Simulation summary

- CdZn6Se3Te4 (space group R3m): DFT (r2SCAN) calculated band gap 0.6 eV
- chalcopyrite CuBS₂: DFT-PBEsol calculated band gap 1.6 eV [experiment: optical gap = 3.61 eV (at an unstated temperature, by diffuse reflectance, on a powder)]
- TiHfC (space group R3m): vdW-DF calculated band gap 0.0 eV
- lead(II) metasilicate (space group Pm3̄m), +1.6% biaxial strain in the (111) plane, other dimensions held: PBE+D3(BJ) calculated band gap 1.0 eV
- PbZrBa₂O₆ (space group P4/mmm), +3% uniaxial strain along [001]: GW (G0W0 from PBE) calculated band gap 0.5 eV
- Hf3ZrSe8 (space group C2/m): hybrid DFT (HSE06) (remark: doubtful: the step to a band edge, which was taken from another method's bands, may not hold here) calculated band gap 0.0 eV
- SnSi₄C₃Ge₂ (space group R3m), at 4 GPa: WC calculated band gap 0.0 eV
- Ga₄ZnMgO₈ (space group F4̄3m): HSE06@PBE calculated band gap 4.6 eV [experiment: Zn0.5Mg0.5Ga2O4 (alloy, spinel, Fd-3m): band gap = 4.75 eV (single crystal)]
- AlGaIn₂N₄ (space group Cm), -1% uniaxial strain along [100]: HSE06@PBE calculated band gap 1.8 eV
- Zr₂Ag (space group Fmmm): DFT-PBEsol calculated band gap 0.0 eV
- AlSc₂InN₄ (space group P4̄m2): RPBE calculated band gap 1.8 eV
- aluminium nitride (space group P6̄m2): LDA (VWN) (remark: doubtful: the gap is so narrow that the bands may be crossed or inverted) calculated band gap 0.0 eV [experiment: AlN (2H, P63mc): band gap = 6.2 eV (direct)]
- Li2SrNb2O7 (space group I4/mmm), +1% uniaxial strain along [001]: HSE06@PBE calculated band gap 3.5 eV
- Al₂BiLaO₆ (space group P4₂/mcm): DFT-PBE calculated band gap 2.8 eV
- hafnium zirconate (space group Pmmn): HSE06@PBE calculated band gap 6.3 eV
- Mo₃S₅Te, two-dimensional structure: DFT-PBEsol calculated band gap 1.6 eV
- carbon (space group Fmmm), +3% shear strain between [010] and [001]: HSEsol calculated band gap 0.0 eV [experiment: unstrained C (diamond, Fd-3m): band gap = 5.5 eV (bulk)]
- alpha-lead tin tetrafluoride (space group P4/nmm): rev-vdW-DF2 calculated band gap 3.4 eV [experiment: PbSnF4 (fluorite, Fm-3m): band gap = 3.5 eV (quenched to room temperature)]
- Al₅P₃As₂ (space group Imm2): PBE0+D4 calculated band gap 2.7 eV
- NiCu3Al4 (space group P4/mmm), -1.5% biaxial strain in the (110) plane: DFT-PBEsol calculated band gap 0.0 eV
- Ga₄TeSe₃ (space group P2/m), +4.5% biaxial strain in the (001) plane: PBE+D3(BJ) calculated band gap 0.0 eV
- KCuH2O2 (space group C2): hybrid DFT (HSE06) calculated band gap 4.1 eV
- FeNaAsO₄ (space group Pnma): DFT (r2SCAN) (remark: not the ground state) calculated band gap 0.5 eV
- ferroelectric lithium metatantalate: DFT-PBEsol calculated band gap 3.7 eV [experiment: band gap = 4.71 eV (UV absorption edge)]